Simulation summary

At the PBEsol level, NiCu3 in Pm-3m shows a ρ of 9.382 g/cc, a mean nearest-neighbour distance of 2.499 angstrom, a unit-cell parameter a of 3.534 angstrom and an average of the 12 shortest interatomic distances from the Ni site of 2.499 angstrom.
At the PBE level, CsCl-type iron rhodium shows a unit-cell parameter a of 3.006 angstrom, a ρ of 9.704 g/cc and a mean nearest-neighbour distance of 2.603 angstrom. Experiment gives FeRh (Pm-3m) a = 2.986 Å (CsCl type, furnace cooled from 1000 C).
At the PBE level, WMo2Ni2 in C2/m (uniaxially strained by +2% along [100], zero transverse strain) shows a mean nearest-neighbour distance of 2.625 angstrom, a min. Mo–1NN distance of 2.623 angstrom and a maximum distance from Mo to its first-shell neighbors of 3.052 angstrom.
At the PBEsol level, Zn2SnO4 (dizinc stannate) in Pbam shows a m_e* of 0.17 mₑ. Measurements on Zn2SnO4 (Fd-3m) find an electron mass of 0.23 m_e.
According to PET-MAD-S 1.6+D3(BJ) (machine-learned potential), Cd6S3Se2Te in Cm has a V/N of 27.5 A^3/atom.
According to optB88-vdW, VSnS4 in P-3m1 (ε_[1-100] = +0.5%, uniaxial) has a calculated band-gap energy of 0.00 eV.
At the LDA level, Ga2PAs in Pmc21 shows a calculated band-gap energy of 0.57 eV. Experiment gives Ga2PAs (alloy, F-43m) a band gap of 2.0 eV (300 K).
At the rev-vdW-DF2 level, TiTaSi2 in P-6m2 (sheared by +2.25% between the [11-20] and [0001] axes) shows a density of states within about 0.2 eV of the Fermi energy of 0.447 states/eV per atom, an average v_F of 6.220 10⁵ m/s, a strain energy of 2.824 meV/atom and a shear stress of 2.588 GPa.
According to PET-OMAD-S (machine-learned potential), WMoGe2Si2 in Amm2 has a ΔH_f of -0.31 eV per atom.
At the PBE level, rhombohedral barium titanium oxide (+3% biaxial strain parallel to (0001), zero out-of-plane strain) shows a strain energy of 18.21 meV/atom and an average in-plane normal stress (+ tensile, − compressive) of 6.861 GPa.
At the GFN1-xTB (tight binding) level, ZrSi7C8 in P3m1 shows a harmonic mean of the directional hole effective masses of 1.264 mₑ, an elastic stiffness c11 of 362.4 GPa, an elastic stiffness c12 of 114.2 GPa, an elastic stiffness c13 of 78.75 GPa and an elastic stiffness c33 of 369.2 GPa.
According to PBE, Fe4Pd7Cu17 in P4/mmm has a V/N of 12.9 A^3/atom.
According to RPBE, ZrSiO4 in I-4m2 has a calculated band-gap energy of 3.29 eV. When ZrSiO4 (phase not stated) is measured, the band gap is 6.5 eV.
At the PBEsol level, Sc4In3YN8 in Pm (biaxial ε_∥ = -1.6%, (001) plane) shows a harmonic mean of the directional hole effective masses of 0.591 mₑ, a strain energy of 8.832 meV/atom and an average in-plane normal stress (+ tensile, − compressive) of -7.254 GPa.
According to PET-MAD-S 1.6 (machine-learned potential), Ba3Sn2 in P43212 has a V/N of 39.6 A^3/atom.
According to HSE06@PBE, ZrGe3O8 in C222 has a calculated band-gap energy of 3.90 eV.
At the revTPSS level, RuCuAl2 in P4mm shows a V/N of 13.1 A^3/atom.
According to PBE, Ir3Ni3GeSi2 in P-6 (biaxial ε_∥ = -1.5%, (0001) plane) has a unit-cell parameter a of 5.918 angstrom, a c-axis lattice parameter of 3.757 angstrom, a ρ of 12.84 g/cc, a mean nearest-neighbour distance of 2.325 angstrom, a min. Ir–1NN distance of 2.407 angstrom and a maximum distance from Ir to its first-shell neighbors of 2.969 angstrom.
According to PBE, Sn2GeSiO8 in Cmm2 (+2% biaxial strain parallel to (001), zero out-of-plane strain) has a harmonic mean of the directional hole effective masses of 1.639 mₑ, a strain energy of 8.640 meV/atom and an average in-plane normal stress (+ tensile, − compressive) of 6.533 GPa.
At the PBE level, LiH (lithium hydride) in Fm-3m (ε_[111] = +2%, uniaxial) shows a unit-cell parameter a of 4.027 angstrom, a ρ of 0.808 g/cc, a mean nearest-neighbour distance of 2.014 angstrom, a min. H–1NN distance of 2.014 angstrom, a maximum distance from H to its first-shell neighbors of 2.014 angstrom and a ⟨ε_⊥⟩ of -0.049 %. Measurements on unstrained LiH (Fm-3m) find a density of 0.78 g/cm³ (288 to 293 K). Measurements on unstrained LiH (NaCl type, Fm-3m) find a = 4.08 Å (298 K).
According to PBE, Mn3Ga in Pm has a density of states within about 0.2 eV of the Fermi energy of 0.880 states/eV per atom and a largest local magnetic moment (spin contribution) of 2.329 μB. As measured, Mn3Ga (I4/mmm) has an ordered moment of 3 μB (powder, for Mn, neutron diffraction).
At the PBEsol level, Au2P3 in C2/m (+1.6% uniaxial strain along [010]) shows a strain energy of 1.585 meV/atom and a uniaxial stress (+ tensile, − compressive) of 1.722 GPa.
According to PBEsol, an isolated sheet of SnCdSSe has an IP of 4.34 eV.
According to PBEsol, LiHg in R-3m has a ΔH_f of -0.30 eV per atom. Measurements on LiHg (Pm-3m) find a formation enthalpy of -87 kJ/mol (291 K, thermochemical data quoted from Bichowsky and Rossini).